Calculated properties

aluminium nitride (AlN); PET-OMAD-S (machine-learned potential); shear modulus (Hill average) 117.0 GPa; Young's modulus (Hill average) 292.1 GPa; elastic constant C11 370.1 GPa; elastic constant C12 130.8 GPa; elastic constant C13 93.80 GPa; elastic constant C33 362.1 GPa [experiment: shear modulus = 127 GPa (ceramic, hot pressed, 1% porosity), Young's modulus = 345 GPa (bulk value), C11 = 410 GPa, C12 = 149 GPa, C13 = 98.9 GPa (single crystal, ultrasonic pulse-echo), C33 = 395 GPa (hexagonal, single crystal, 298 K)]
K3As (space group P63/mmc); DFT-PBEsol; shear modulus (Hill average) 6.83 GPa; Young's modulus (Hill average) 17.64 GPa; elastic constant C11 25.21 GPa; elastic constant C12 13.22 GPa; elastic constant C13 4.69 GPa; elastic constant C33 31.94 GPa
KNaTe (space group #129); PET-OMat-S (machine-learned potential); shear modulus (Hill average) 9.29 GPa; Young's modulus (Hill average) 23.42 GPa; elastic constant C11 31.19 GPa; elastic constant C12 4.99 GPa; elastic constant C13 11.83 GPa; elastic constant C33 27.10 GPa
PbSb2O6-type calcium metaantimonate (space group #162); DFT-PBEsol; shear modulus (Hill average) 53.51 GPa; Young's modulus (Hill average) 137.3 GPa; elastic constant C11 248.7 GPa; elastic constant C12 115.2 GPa; elastic constant C13 55.97 GPa
GaIn2As2Sb (space group I-4m2); DFT-PBEsol; shear modulus (Hill average) 25.68 GPa; Young's modulus (Hill average) 66.39 GPa; elastic constant C11 91.60 GPa; elastic constant C12 26.75 GPa; elastic constant C13 41.54 GPa; elastic constant C33 76.90 GPa
zinc(II) selenide (ZnSe); DFT-PBEsol; shear modulus (Hill average) 29.07 GPa; Young's modulus (Hill average) 75.97 GPa; elastic constant C11 89.88 GPa; elastic constant C12 53.30 GPa; elastic constant C44 39.66 GPa; Poisson's ratio (Hill average) 0.307 [experiment: shear modulus = 29.1 GPa, Young's modulus = 70 GPa (CVD material), C11 = 85 GPa (cubic, single crystal, 298 K), C12 = 50.6 GPa (295 K, ultrasonic pulse echo), C44 = 40 GPa, Poisson's ratio = 0.28 (zinc blende)]
NTaW (space group #156); PET-OMat-S (machine-learned potential); shear modulus (Hill average) 33.25 GPa; Young's modulus (Hill average) 95.77 GPa; elastic constant C11 297.5 GPa; elastic constant C12 218.5 GPa; elastic constant C13 262.9 GPa; elastic constant C33 388.2 GPa
Ge2PbSi (space group #115); PET-OMAD-S (machine-learned potential); shear modulus (Hill average) 24.46 GPa; Young's modulus (Hill average) 63.83 GPa; elastic constant C11 90.35 GPa; elastic constant C12 35.85 GPa; elastic constant C13 39.70 GPa; elastic constant C33 79.62 GPa
AlGaInP3 (space group #156); PET-OMat-S (machine-learned potential); shear modulus (Hill average) 40.09 GPa; Young's modulus (Hill average) 101.2 GPa; elastic constant C11 128.6 GPa; elastic constant C12 42.96 GPa; elastic constant C13 37.09 GPa; elastic constant C33 148.0 GPa
MgIn2GeN4 (space group I-4); PET-OMAD-S (machine-learned potential); shear modulus (Hill average) 64.83 GPa; Young's modulus (Hill average) 168.7 GPa; elastic constant C11 190.6 GPa; elastic constant C12 118.2 GPa; elastic constant C13 114.4 GPa; elastic constant C33 194.2 GPa
LuAsO4 (space group I41/amd); DFT-PBEsol; shear modulus (Hill average) 64.15 GPa; Young's modulus (Hill average) 168.0 GPa; elastic constant C11 258.0 GPa; elastic constant C12 46.59 GPa; elastic constant C13 100.5 GPa
Co2Si2Zr (space group #139), at 20 GPa; PET-OMAD-S (machine-learned potential); shear modulus (Hill average) 135.7 GPa; Young's modulus (Hill average) 348.5 GPa; elastic constant C11 397.1 GPa; elastic constant C12 208.2 GPa; elastic constant C13 191.0 GPa; elastic constant C33 444.6 GPa